Computed values

| compound | symmetry | case | method | remark | result | lab value |
|---|---|---|---|---|---|---|
| Al2Th | P6/mmm | under uniaxial strain of +1.2% in the [0001] direction | DFT-r2SCAN | - | lowest zone-center optical phonon frequency (negative if imaginary) 140.6 1/cm | - |
| Ge3Si | P2/m | - | DFT-r2SCAN | without LO-TO splitting | ω_max(Γ) 461 1/cm | - |
| MgTa2O6 | P42/mnm | +0.8% uniaxial strain along [001] | HSE06@PBE | - | theoretical lowest direct bandgap 4.832 eV | unstrained MgTa2O6 (P42/mnm): band gap 4.28 eV (absorption edge in optical transmission) |
| SrZn2 | P6/mmm | at 3 GPa | DFT-PBEsol | doubtful | near-Fermi-level density of states (DOS, window half-width ≈ 0.2 eV) 0.723 states/eV per atom | - |
| In8TeSSe6 | Cm | +0.8% (100) biaxial strain | PBE+D3(BJ) | - | strain energy 0.831 meV atom⁻¹; average in-plane normal stress (+ tensile, − compressive) 0.556 GPa | - |
| SnSiO4 | P-6m2 | - | DFT (LDA) | - | heat of formation -2.22 eV atom⁻¹ | - |
| rhodochrosite (MnCO3) | R-3c | - | DFT-PBEsol | without LO-TO splitting | ω_max(Γ) 1411 1/cm | highest zone-centre phonon 1419 cm⁻¹ (rhodochrosite (calcite type), 300 K, Raman spectroscopy) |
| RuIr | R-3m | - | DFT-PBE | - | heat of formation -0.01 eV atom⁻¹ | - |
| WTa7 | Im-3m | (001) plane strained biaxially by +4.5%, remaining dimensions unchanged | DFT-PBE | - | mean nearest-neighbour (NN) spacing 2.941 Å; shortest Ta nearest-neighbour distance 2.941 Å; first-shell Ta bond distance (max.) 2.941 Å | - |
| Cd3STe2 | Cm | +1.2% (001) biaxial strain | Stillinger-Weber (force field) | - | strain energy 2.477 meV atom⁻¹; average in-plane normal stress (+ tensile, − compressive) 1.066 GPa | - |
| AlNi3 | P-6m2 | - | DFT-PBE | - | net magnetic moment μ 0.12 μ_B/atom | AlNi3 (L12, Pm-3m): saturation moment per atom 0.0575 μB |
| Zr2SrBa3O8 | Amm2 | - | rSCAN | doubtful: it includes the strain energy of another functional's geometry | heat of formation -3.36 eV atom⁻¹ | - |
| MgZnO2 | P3m1 | +1.5% biaxial strain in the (0001) plane, other dimensions held | MACE-MPA-0 (machine-learned potential) | - | strain energy 4.907 meV atom⁻¹; average in-plane normal stress (+ tensile, − compressive) 4.096 GPa | - |
| MoTiN2 | P-6m2 | P = 9 GPa | DFT-PBEsol | without LO-TO splitting | ω_max(Γ) 641 1/cm | - |
| Au6GaSi2 | P-62m | - | DFT-PBE | - | theoretical VBM–CBM gap 0.00 eV | - |
| In5AlP6 | Cm | - | HSE06@PBE | - | theoretical VBM–CBM gap 1.49 eV | - |
| V4BeCdO8 | F-43m | - | SevenNet-l3i5 (machine-learned potential) | - | lowest zone-center optical phonon frequency (negative if imaginary) -390.9 1/cm | - |
| CuIn | Imma | - | DFT-r2SCAN | - | theoretical VBM–CBM gap 0.00 eV | - |
| NiCoSi4 | P4/mmm | - | DFT-PBE | - | atomic volume 13.0 Å³/atom | - |
| Ir4TiZr | F-43m | - | DFT-PBE | - | near-Fermi-level density of states (DOS, window half-width ≈ 0.2 eV) 1.116 states/eV per atom | - |
| AlScO3 | R3c | - | DFT (LDA) | - | atomic volume 9.4 Å³/atom | AlScO3 (Pnma): volume 9.30 Å³/atom (293 K, diffraction) |
| defect chalcopyrite Ga2CdSe4 | - | +0.75% (110) biaxial strain | DFT-PBE | - | theoretical VBM–CBM gap 1.28 eV | unstrained Ga2CdSe4 (I-4): band gap 2.43 eV (single crystal, photoelectric measurements) |
| Ba3Al2Sn2 | Immm | +1.6% biaxial strain in the (001) plane | PET-OMat-S (machine-learned potential) | - | strain energy 3.223 meV atom⁻¹; average in-plane normal stress (+ tensile, − compressive) 0.913 GPa | - |
| Al2PAs | P3m1 | +3.6% shear strain between [0001] and [1-100] | GLLB-SC | doubtful | conduction-band effective mass 0.37 mₑ | - |